Calculated properties

Formula; Symmetry; System; measured; Functional; Remark; Result
orthorhombic HfTi2SiO8; Immm, orthorhombic; -; -; SevenNet-0+D3(BJ) (machine-learned potential); -; bulk modulus 220 GPa
tetragonal SiSn; I-4m2, tetragonal; -; -; PET-MAD-S 1.6 (machine-learned potential); -; volume 21.8 Å³/atom
Cu2WS5; C2/m; -; -; HSE06; -; computed band gap 0.00 eV
monoclinic C20H14S2; P2_1/c, monoclinic; under 2 GPa pressure; -; SCC-DFTB+LJ (tight binding); doubtful; hole mass (harmonic mean over directions) 5.846 m_e
GeO; P4/nmm; -; -; rev-vdW-DF2; -; volume 14.5 Å³/atom
hexagonal Y2H2BrI3; P-6m2, hexagonal; P3m1 configuration, 15% heteroatomic pairs; -; CAM-B3LYP; -; computed band gap 6.78 eV
PbWO4; I41/amd; -; PbWO4 (I41/a): volume 14.87 Å³/atom (1 K, diffraction); vdW-DF2; -; volume 18.6 Å³/atom
trigonal Hf6GeAs2; P3, trigonal; -; -; r2SCAN; -; "density 12.51 g/cm³; mean distance to the nearest neighbour 2.748 Å; lattice constant a 7.223 Å; lattice constant c 7.598 Å"